Computed values

Task: estimate the DFT-PBE result for wurtzite ZnSe (P63mc) (+0.75% biaxial strain in the (0001) plane).
Answer: directionally averaged hole effective mass (harmonic mean) 0.246 m_0, ΔE vs. the undeformed cell 1.174 meV atom⁻¹ and avg. in-plane stress (+ = tension) 0.987 GPa
Measurements on unstrained ZnSe (phase not stated) find a hole mass of 0.6 m_e (300 K, zincblende and wurtzite not distinguished).

Q: What does DFT-PBE give for GeSi2N4 (Pm) (+1.5% isotropic strain within the (100) plane)?
A: The directionally averaged hole effective mass (harmonic mean) is 1.157 m_0, the ΔE vs. the undeformed cell is 6.271 meV atom⁻¹ and the avg. in-plane stress (+ = tension) is 5.876 GPa.

Q: What does DFT-PBE give for B3Al5N8 (Cm)?
A: The directionally averaged hole effective mass (harmonic mean) is 0.885 m_0.

Q: What does WC give for Sn2WSiO8 (R3m) (at 1 GPa)?
A: The directionally averaged hole effective mass (harmonic mean) is 3.039 m_0.

Q: What does LDA+U give for TiFeI6 (R3)?
A: The directionally averaged hole effective mass (harmonic mean) is 0.504 m_0 and the largest atomic spin magnetic moment is 3.639 Bohr magnetons.

Task: estimate the DFT-PBEsol result for a 2D sheet of ZrNBr.
Answer: directionally averaged hole effective mass (harmonic mean) 1.593 m_0

Task: estimate the PBEsol+D3 result for chalcopyrite CuGaTe2 (I-42d).
Answer: directionally averaged hole effective mass (harmonic mean) 0.119 m_0
In experiments on CuGaTe2 (I-42d), the hole mass is 0.65 m_e (powder, doped, 300 K, density-of-states mass from measured Seebeck and Hall data).

Task: estimate the DFT (LDA) result for FeAsS (P2_1/c) (+1% isotropic strain within the (100) plane).
Answer: directionally averaged hole effective mass (harmonic mean) 1.662 m_0

Q: What does RPBE give for TiSi2O6 (C2)?
A: The directionally averaged hole effective mass (harmonic mean) is 2.886 m_0.

Q: What does DFT-PBEsol give for KYZr2O6 (P4/mmm) (fixed KLaZr2O6 cell) (remark: doubtful)?
A: The directionally averaged hole effective mass (harmonic mean) is 1.317 m_0.

Task: estimate the revTPSS result for Sc2Ge2Se5 (P-3m1).
Answer: directionally averaged hole effective mass (harmonic mean) 0.543 m_0

Q: What does vdW-DF-cx give for ordered Zr0.25Ti0.75NCl (Cmm2)?
A: The directionally averaged hole effective mass (harmonic mean) is 0.366 m_0.

Q: What does PBE+D3(BJ) give for CuBiSbCl (P3m1) (at 2 GPa) (remark: doubtful: the gap is so narrow that the bands may be inverted)?
A: The directionally averaged hole effective mass (harmonic mean) is 0.189 m_0.

Q: What does DFT-PBEsol give for ordered AlP0.125As0.75Sb0.125 (Pmm2) (remark: doubtful)?
A: The directionally averaged hole effective mass (harmonic mean) is 0.422 m_0.

Task: estimate the vdW-DF2 result for Zn3P2O8 (C2/c) (remark: doubtful).
Answer: directionally averaged hole effective mass (harmonic mean) 3.617 m_0

Q: What does DFT-r2SCAN give for YSc2AlN4 (Cm) (-1.5% isotropic strain within the (100) plane)?
A: The directionally averaged hole effective mass (harmonic mean) is 0.557 m_0, the ΔE vs. the undeformed cell is 7.610 meV atom⁻¹ and the avg. in-plane stress (+ = tension) is -6.864 GPa.

Q: What does DFT-PBEsol give for ZnGaAlO4 (R3m) (remark: doubtful)?
A: The directionally averaged hole effective mass (harmonic mean) is 1.210 m_0.

Q: What does DFT-PBE give for CrCoO3 (R3c) (remark: not the ground state)?
A: The directionally averaged hole effective mass (harmonic mean) is 3.497 m_0 and the largest atomic spin magnetic moment is 2.547 Bohr magnetons.

Task: estimate the DFT-PBEsol result for YLuTa2O8 (C2).
Answer: directionally averaged hole effective mass (harmonic mean) 1.809 m_0

Q: What does DFT-PBE give for ordered HfSn0.5Si0.25Ge0.25O4 (P-4m2) (remark: doubtful)?
A: The directionally averaged hole effective mass (harmonic mean) is 1.508 m_0.

Task: estimate the mBJ result for NaLaSn2O6 (I-42m) (remark: doubtful).
Answer: directionally averaged hole effective mass (harmonic mean) 2.304 m_0

Q: What does PBE+D3 give for Ca2SrSnF8 (P4mm)?
A: The directionally averaged hole effective mass (harmonic mean) is 1.461 m_0.

Task: estimate the DFT-PBE result for ordered Mg0.5Zn0.5Te (P-4m2) (biaxially strained by +2.4% in the (110) plane, cell otherwise fixed).
Answer: directionally averaged hole effective mass (harmonic mean) 0.272 m_0, ΔE vs. the undeformed cell 8.833 meV atom⁻¹ and avg. in-plane stress (+ = tension) 1.813 GPa

Q: What does PBE+D3(BJ) give for Sn3S5Se (P3m1) (under uniaxial strain of -1.5% in the [0001] direction)?
A: The directionally averaged hole effective mass (harmonic mean) is 0.644 m_0, the ΔE vs. the undeformed cell is 0.681 meV atom⁻¹ and the uniaxial stress σ (positive in tension) is -0.459 GPa.